Computed values

With HSE, we obtain for monoclinic Sc₆Ge₂SiSe₃ [C2/m] a theoretical band gap of 0.00 eV. With r²SCAN, we obtain for monoclinic TmMoO₄F [P2₁/c] a splitting of the top two valence bands of 0.02 eV. Experimentally, Ni (Fm-3m) has a density of 8.9 g/cm³ (fibre). Calculations on Ni [I4/mmm] with r²SCAN (remark: elastically unstable) yield a mass density of 9.18 g/cc. Calculations on WMo3Se2S6 [P3m1] with r2SCAN+rVV10 yield a band gap pressure coefficient of -28.4 meV/GPa, a theoretical band gap volume deformation potential of 1.15 eV, a theoretical direct band gap deformation potential ∂E_g,dir/∂ln V of -1.70 eV and a bulk modulus −V(∂P/∂V) of 40.4 GPa. With r²SCAN, we obtain for AgAuO2 [P21/c] an elastic stiffness constant C44 of 24.9 GPa, an elastic stiffness constant C55 of 19.6 GPa, an elastic stiffness constant C66 of 42.3 GPa, an elastic stiffness constant C15 of 6.2 GPa, an elastic stiffness constant C25 of -1.9 GPa and an elastic stiffness constant C35 of -24.1 GPa. Measurements on Ba3Zr2S7 (P42/mnm) find a band gap of 1.28 eV (single crystal, 295 K, photoluminescence peak). With GW (G0W0@r2SCAN), we obtain for Ruddlesden-Popper Ba₃Zr₂S₇ [I4/mmm] a theoretical E_g^dir of 1.93 eV, a Z(VBM) of 0.74, a quasiparticle renormalization factor Z at the CBM of 0.77, a theoretical energy gap including spin-orbit interaction of 1.55 eV and a theoretical minimum direct band gap with spin-orbit coupling of 1.89 eV. With r2SCAN+U, we obtain for triclinic Na₄CuMo₃O₁₂ (sodium copper molybdenum oxide) [P1̄] a mean Bader atomic volume of sodium of 8.9 Å³, a mean Bader atomic volume of copper of 9.4 Å³, a mean Bader atomic volume of molybdenum of 10.8 Å³ and a mean Bader atomic volume of oxygen of 17.1 Å³. Calculations on monoclinic BaSnSiS₄ [P2₁/m] with r2SCAN+rVV10 yield a per-atom electron population of the occupied Ba(5p) states of 6.0, an occupied Ba 5p band centre relative to the VBM of -12.58 eV, a per-atom electron population of the occupied Sn(5s) states of 1.9, an occupied Sn 5s band centre relative to the VBM of -5.03 eV, a per-atom electron population of the occupied Sn(5p) states of 1.6 and a per-atom electron population of the occupied Si(3p) states of 2.2. Calculations on monoclinic HfRuZn₁₁ intermetallic [C2/m] with r²SCAN yield a N(E_F) of 0.37 per eV per atom. Calculations on Ni2IrPd [P4/mmm] with r²SCAN yield a shear elastic modulus of 103 GPa, an elastic modulus of 268 GPa, a Poisson's ratio (μ) of 0.31, a mass density of 13.6 g/cc, a bulk modulus −V(∂P/∂V) of 229 GPa and a universal elastic anisotropy index of 0.50. With r²SCAN, we obtain for tetragonal BeZnSn₂As₄ (beryllium zinc tin arsenide) [I4̄2m] a band gap pressure coefficient of 34.8 meV/GPa, a theoretical band gap volume deformation potential of -2.29 eV, a theoretical direct band gap deformation potential ∂E_g,dir/∂ln V of -4.14 eV and a bulk modulus −V(∂P/∂V) of 65.9 GPa. With r2SCAN+rVV10, we obtain for C14H21NO [P21] a mean Bader atomic volume of carbon of 8.2 Å³, a mean Bader atomic volume of hydrogen of 6.7 Å³, a mean Bader atomic volume of oxygen of 18.5 Å³ and a mean Bader atomic volume of nitrogen of 10.8 Å³. Calculations on Na3Ca2TaO6 [C2/m] with HSE yield a theoretical E_g^dir of 6.04 eV, a theoretical energy gap including spin-orbit interaction of 5.94 eV and a theoretical minimum direct band gap with spin-orbit coupling of 6.03 eV. Calculations on orthorhombic Ti₄NiC₂ (titanium nickel carbide) [Cmcm] with r²SCAN yield a theoretical band gap of 0.00 eV. With r²SCAN, we obtain for tetragonal Li₂CaNpS₄ (lithium calcium neptunium sulfide) [I4̄m2] an average electron effective mass of 6.30 m_e. With r2SCAN+rVV10, we obtain for monoclinic C₁₃H₁₂N₄O [P2₁] a ΔE_f of -0.04 eV atom⁻¹. With r2SCAN+U shifted to the HSE06 gap, we obtain for monoclinic Rb₂FeCl₂F₂ [C2/m] a n(589 nm) at 13° from the a axis of 1.60, a refractive index n for 589 nm light polarised at 17° to the c axis of 1.64 and a real part of the refractive index for E ∥ b at 589 nm of 1.66. With r²SCAN, we obtain for Y2ZnGe3 [Pnma] a N(E_F) of 0.17 per eV per atom. Calculations on rhombohedral Ag₃Sc₃TiTe₈ (silver scandium titanium telluride) [R3̄m] with r2SCAN+rVV10 yield a mean Bader atomic volume of silver of 20.3 Å³, a mean Bader atomic volume of scandium of 11.9 Å³, a mean Bader atomic volume of titanium of 11.4 Å³ and a mean Bader atomic volume of tellurium of 38.0 Å³. Calculations on tetragonal Ti₂WCo intermetallic [P4/mmm] with r²SCAN yield a theoretical band gap of 0.00 eV. Calculations on hexagonal GdPdCd intermetallic [P6̄2m] with r²SCAN yield a spectral width of the hyperbolic regime of 0.00 eV and a mean imaginary part of the interband dielectric function from 800 to 2500 nm of 38. With r2SCAN+rVV10, we obtain for tetragonal LiAg₃Br₄ (lithium silver bromide) [I4̄2m] a volume per atom of 28.2 Å3/atom. With r2SCAN+rVV10, we obtain for tetragonal Nb₂Se (niobium selenide) [P4/nmm] a mean imaginary part of the interband dielectric function from 800 to 2500 nm of 40. With r²SCAN, we obtain for tetragonal Ca₄GaP (calcium gallium phosphide) [P4/mmm] a volume per atom of 29.8 Å3/atom. Calculations on monoclinic Ca₂MnTa₂O₈ (calcium manganese tantalum oxide) [C2/c] with r2SCAN+U yield a modulus of the manganese nuclear quadrupole coupling e²Qq/h of 34.7 MHz, a maximum manganese nuclear quadrupole resonance (NQR) frequency of 10.3 MHz, a principal component of the electric field gradient at the tantalum site of 5.09 ×10²¹ V/m², a η of the EFG at Ta of 0.13, a modulus of the tantalum nuclear quadrupole coupling e²Qq/h of 390 MHz and a maximum tantalum nuclear quadrupole resonance (NQR) frequency of 83.5 MHz. Calculations on rhombohedral V₃Cr₃Ge₂ (vanadium chromium germanide) [R32] with r²SCAN yield a volume per atom of 12.6 Å3/atom. Calculations on Ca2CoPt3Ge4 [P-4m2] with r²SCAN yield a bulk elastic modulus of 114 GPa. With r²SCAN, we obtain for tetragonal YPd₉In₂ intermetallic [P4/mmm] a theoretical band gap of 0.00 eV. Calculations on orthorhombic Ra₂PdO₃ (radium palladium oxide) [Immm] with r²SCAN yield a m_e* along b of 0.17 m_e, an electron m* (∥ c) of 1.1 m_e and an electron effective mass along the a axis of 6.7 m_e. Calculations on orthorhombic Ba₃Mg₃Ag₈ intermetallic [Immm] with r²SCAN yield a N(E_F) of 0.47 per eV per atom. With HSE, we obtain for ScVCl6 [C2/c] a theoretical band gap of 2.91 eV. With r²SCAN, we obtain for tetragonal Ba₂Pt₄ZnAs₃ (barium platinum zinc arsenide) [P4̄m2] an ε_2 at 3 eV excluding the intraband (Drude) term of 11 and an ε_2 at 5 eV excluding the intraband (Drude) term of 6.2.